First-principles data

tetragonal Mo5 Ti3 in P4/mmm, cell parameters taken from Ti<sub>3</sub>Co<sub>5</sub> by vdW-DF-cx → theoretical band-gap energy 0.0 eV
orthorhombic Ag1 Ca1 Sb1 in Pnma, +1% (001) biaxial strain by HSE06 → theoretical band-gap energy 0.5 eV
orthorhombic La1 Ru2 Si1 in Cmcm, 16 GPa by PBEsol → theoretical band-gap energy 0.0 eV
orthorhombic Co1 Ni1 Zn1 Zr1 in F222 by PBEsol+DMFT → theoretical band-gap energy 0.0 eV
tetragonal Ag1 Pd1 Sn1 in P4/nmm, cell parameters taken from PdNiSn by PBEsol → theoretical band-gap energy 0.0 eV
tetragonal Rh1 Ti1 in P4/mmm by BLYP → theoretical band-gap energy 0.0 eV; vs lab value: Rh1 Ti1 (phase not stated): band gap 0 eV (a metal, no gap)
orthorhombic Ge1 Nb1 O4 in Cmmm, -1% (001) biaxial strain by BEEF-vdW → theoretical band-gap energy 0.0 eV
monoclinic Ag4 Ge2 S4 Se1 Te1 in Cm, +2% equibiaxial strain in (001), other strain components zero by GW (G0W0@r2SCAN) → theoretical band-gap energy 1.3 eV
orthorhombic Hf1 Rh5 in Cmmm by HSE12s → theoretical band-gap energy 0.0 eV
monoclinic F3 In2 P3 Sc2 in C2, under uniaxial strain of +3% in the [010] direction, other dimensions fixed by r2SCAN → theoretical band-gap energy 0.8 eV
orthorhombic Pd3 Rh5 W1 in Imm2 by HSEsol → theoretical band-gap energy 0.0 eV
wolframite-type NiWO<sub>4</sub>, -1% (010) biaxial strain by LAK → theoretical band-gap energy 2.0 eV; vs lab value: unstrained NiWO4 (wolframite, P2/c): band gap 2.97 eV
tetragonal C4 Mo1 Ta3 in I4/mmm by TASK → theoretical band-gap energy 0.0 eV
Ba2BiTaO6 in R-3 by r2SCAN → theoretical band-gap energy 2.9 eV; vs lab value: Ba2BiTaO6 (R-3): band gap 3.2 eV (film, 40 nm, optical absorption)
cubic Ba1 Bi1 Na1 O6 Ti1 in F-43m, +1% (001) biaxial strain by r2SCAN (remark: doubtful: two programs disagree under PBEsol) → theoretical band-gap energy 1.0 eV
monoclinic Ag1 Au1 Ga4 Pt2 in Pm, -1% (010) biaxial strain by HISS+SOC → theoretical band-gap energy 0.0 eV
Ti5VRhNi in Pmm2 by HSE06 → theoretical band-gap energy 0.0 eV
monoclinic Si2 Sr3 Zn4 in C2/m, +2.25% (001) biaxial strain by HSE06 → theoretical band-gap energy 0.0 eV
rhombohedral Ir1 Li1 O6 Si2 in R3 by HSE06 → theoretical band-gap energy 4.5 eV
H4NiO2F2 in C2/m by PBEsol+DMFT → theoretical band-gap energy 7.0 eV
AlTaO4 in Cmc21 by DD-r2SCANH → theoretical band-gap energy 5.7 eV
Fe2Co2Pt5Au3 in Cm by HISS → theoretical band-gap energy 0.0 eV
orthorhombic C1 S2 in Pbcn, 6 GPa by evGW@r2SCAN → theoretical band-gap energy 3.8 eV
orthorhombic Fe6 Ni1 Pd5 in Immm by mBEEF → theoretical band-gap energy 0.0 eV